According to GAM, Al3 Cu1 Ge2 Y3 (space group P-62m, no. 189) has a cell volume per atom of 19.3 Å3/atom.
At the PET-OMat-S (machine-learned potential) level, ordered TaGe0.25Sn0.75 (space group Cm, no. 8) shows a cell volume per atom of 19.6 Å3/atom.
According to HSE06 hybrid DFT, HfNbCr4 (space group F-43m) has a cell volume per atom of 14.0 Å3/atom.
According to DFT (PBEsol), germanium (space group Cmcm, no. 63) has a cell volume per atom of 18.9 Å3/atom. Experimentally, Ge (Fd-3m) has a volume of 22.63 Å³/atom (diffraction).
According to MS-PBEl, F1 I1 Rb1 (space group I4/mmm, no. 139) has a cell volume per atom of 33.8 Å3/atom.
According to rev-vdW-DF2, Ge1 Hf3 O8 (space group Pmmm, no. 47) has a cell volume per atom of 11.8 Å3/atom.
According to HSE06 hybrid DFT, LiSr2AgO4 (space group P4/mmm) (-3% uniaxial strain along [001]) has a cell volume per atom of 13.5 Å3/atom.
At the AM05 level, ordered Fe3Sn0.5Si0.5 (space group P4/mmm, no. 123) shows a cell volume per atom of 11.7 Å3/atom.
At the vdW-DF3-opt2 level, carborundum (space group I212121, no. 24) ((001) plane strained biaxially by -1%) shows a cell volume per atom of 10.9 Å3/atom. As measured, unstrained SiC (R3m) has a volume of 10.33 Å³/atom (diffraction).
At the r2SCAN meta-GGA level, Al1 In2 P1 Sb2 (space group Imm2, no. 44) shows a cell volume per atom of 29.7 Å3/atom.
According to r2SCAN meta-GGA, Rh1 V5 Zn2 (space group P-4m2, no. 115) has a cell volume per atom of 13.2 Å3/atom.
According to PET-OMat-S (machine-learned potential), Cd2ScZn (space group F-43m) has a cell volume per atom of 19.8 Å3/atom.
At the HSE06 hybrid DFT level, Fe1 La1 Sr1 (space group Cmcm, no. 63) (remark: doubtful: it relaxed to a cell whose proportions differ from the given one's by over 8%) shows a cell volume per atom of 36.8 Å3/atom.
At the MACE-MPA-0+D3(BJ) (machine-learned potential) level, ordered In0.75Ga0.25Se (space group R3m, no. 160) (-1.6% [11-20] uniaxial strain) shows a cell volume per atom of 28.6 Å3/atom.
At the MACE-MPA-0 (machine-learned potential) level, AgPt5 (space group P4/mmm) shows a cell volume per atom of 16.0 Å3/atom.
At the HSE06 hybrid DFT level, BaPbHf2O6 (space group Cm) shows a cell volume per atom of 15.9 Å3/atom.
At the DFT-LDA level, tungstenite (tungsten disulphide) (space group P63/mmc, no. 194) ((0001) plane strained biaxially by +1.5%) shows a cell volume per atom of 17.6 Å3/atom. In experiments on unstrained WS2 (P63/mmc), the volume is 17.68 Å³/atom (diffraction).
According to HSE06+D3(BJ), ordered In0.5Ga0.5S (space group R3m, no. 160) (+0.5% [0001] uniaxial strain) has a cell volume per atom of 23.1 Å3/atom.
According to r2SCAN meta-GGA, Mo4 Ta1 W3 (space group Pmmm, no. 47) ((100) plane strained biaxially by -1.5%) has a cell volume per atom of 15.7 Å3/atom.
According to r2SCAN-L, Ag3Sb (space group Pmmn) has a cell volume per atom of 19.9 Å3/atom. Experimentally, it has a volume of 19.03 Å³/atom (diffraction).
At the r2SCAN meta-GGA level, Heusler Rh2CuSn shows a cell volume per atom of 14.6 Å3/atom. In experiments on it, the volume is 14.51 Å³/atom (diffraction).
According to BEEF-vdW, B4 Ta1 V1 (space group P6/mmm, no. 191) (1/1 SL) has a cell volume per atom of 8.5 Å3/atom.
At the r2SCAN meta-GGA level, Al2 In2 N1 Sb3 (space group Amm2, no. 38) shows a cell volume per atom of 28.0 Å3/atom.
At the DFT (PBEsol) level, CuInSn (space group P2/m) shows a cell volume per atom of 20.2 Å3/atom.